Pu2Co (P-62m): calculated and measured properties

Lattice constant a
- calculated, DFT (PBEsol): 6.928 Å
- measured: 7.762 Å (Fe2P type)
- measured: 7.902 Å (X-ray diffraction)

Density
- calculated, DFT (PBEsol): 15.7 g/cm³
- measured: 14 g/cm³ (Fe2P type, X-ray)

Lattice constant c
- calculated, DFT (PBEsol): 4.17 Å
- measured: 3.549 Å (Fe2P (C22) type, Pu-rich limit)
- measured: 3.648 Å (Fe2P type, Co-rich limit)